Calculated properties

According to PBEsol, hexagonal AuScO2 (space group P63/mmc, hexagonal) ((0001)-plane biaxial strain: -1.5%) has an average electron effective mass of 0.60 mₑ.
At the PBE level, Si4Ge3C (space group P-43m) (+1% biaxial strain in the (111) plane) (remark: doubtful) shows a DOS near EF (about ±0.2 eV) of 0.051 states/eV per atom.
At the r²SCAN level, hexagonal WOTe (space group P-6m2, hexagonal) shows a DOS near EF (about ±0.2 eV) of 0.234 states/eV per atom.
According to PBE, Cu2InGaO4 (space group P-3m1) (+2.4% biaxial strain in the (0001) plane) has a unit cell dimension a of 3.263 Å, a c-axis lattice parameter of 11.50 Å, a density ρ of 5.882 g cm⁻³, a mean distance to the closest neighbouring atom of 1.925 Å, a smallest first-neighbour distance of gallium of 2.103 Å and a maximum first-shell bond length around gallium of 2.103 Å.
At the PET-OMat-S (machine-learned potential) level, rhombohedral Co7NiSi8 (space group R3, rhombohedral) shows a bulk elastic modulus of 219 GPa.
When unstrained ZnSe (P63mc) is measured, the volume is 22.39 Å³/atom (diffraction). At the vdW-DF-cx level, wurtzite ZnSe ((0001)-plane biaxial strain: +3%) shows a V/N of 24.2 Å³/atom.
At the PBE level, orthorhombic GeTeO4 (space group Cmmm, orthorhombic) (remark: without LO-TO splitting) shows a highest phonon wavenumber at q = 0 (without LO–TO splitting) of 657 1/cm.
At the SCAN level, orthorhombic ReMn5Pt2 (space group Amm2, orthorhombic) (ε = -2.4% along [001], all other strain components zero) shows a DOS near EF (about ±0.2 eV) of 0.461 states/eV per atom.
According to PBEsol, LaYGa2O6 (space group R32) (on the lattice of LaYAl2O6) has a mean distance to the closest neighbouring atom of 1.980 Å and an average distance from the Ga site to its 6 nearest neighbors of 1.913 Å.
According to PBEsol, monoclinic Hf3ZrC2N2 (space group Pm, monoclinic) has a DOS near EF (about ±0.2 eV) of 0.247 states/eV per atom.
At the PBE level, GaAlN2 (space group Cm) (+2.4% biaxial strain in the (001) plane, other dimensions held) shows an orientationally averaged effective hole mass (harmonic average) of 0.616 mₑ, a total energy per atom referenced to zero strain of 16.39 meV/atom and an average in-plane stress (σxx + σyy)/2 (tensile > 0) of 9.453 GPa.
According to PBE, trigonal HgMg3S3Se (space group P3m1, trigonal) has a bulk elastic modulus of 51 GPa.
At the PBE+D3(BJ) level, monoclinic HfReSe4 (space group P2/m, monoclinic) shows a DOS near EF (about ±0.2 eV) of 0.514 states/eV per atom.
According to r²SCAN, rock-salt CsF (space group Fm-3m) (+3% biaxial strain in the (001) plane) has a total energy per atom referenced to zero strain of 6.769 meV/atom and an average in-plane stress (σxx + σyy)/2 (tensile > 0) of 1.412 GPa.
Experimentally, MoSe2 (phase not stated) has a hole mass of 0.75 m_e (monolayer, spin-resolved, heavier of two spin-split valence bands). At the LDA (VWN) level, 3R-MoSe2 (space group R3m, rhombohedral) ((0001)-plane biaxial strain: -1.5%) shows an orientationally averaged effective hole mass (harmonic average) of 1.022 mₑ.
At the PBEsol level, InGa5P6 (space group R3) shows a V/N of 20.9 Å³/atom.
According to PBEsol+D3(BJ), cubic Li3SbS4 (space group P-43m, cubic) has a calculated smallest direct gap of 2.284 eV.
At the HSE06 level, tetragonal La2ScAlO6 (space group I4/m, tetragonal) ((001)-plane biaxial strain: +1%) shows a calculated smallest direct gap of 5.045 eV.
At the revPBE level, rhombohedral Hf3Si3N8 (space group R3, rhombohedral) shows an average electron effective mass of 1.01 mₑ.
According to PBEsol, trigonal Pb3SiS (space group P3m1, trigonal) (at 2 GPa) (remark: doubtful) has an average first-shell bond length around the Pb site of 3.265 Å.
At the GFN1-xTB (tight binding) level, orthorhombic B4N3P (space group Amm2, orthorhombic) shows a bulk elastic modulus of 287 GPa.
According to PBE, NiTaN2 (space group P-6m2) has a calculated VBM–CBM gap of 0.00 eV.
At the PBE level, monoclinic Mg5ZnO6 (space group P2/m, monoclinic) shows a smallest first-neighbour distance of magnesium of 2.111 Å and a maximum first-shell bond length around magnesium of 2.137 Å.
At the PBE level, monoclinic TiSiC2 (space group Cm, monoclinic) ((001)-plane biaxial strain: -0.8%) shows a unit cell dimension a of 36.57 Å, a unit-cell parameter b of 3.183 Å, a c-axis lattice parameter of 5.642 Å, a density ρ of 3.543 g cm⁻³, a mean distance to the closest neighbouring atom of 1.925 Å and a smallest first-neighbour distance of carbon of 1.854 Å.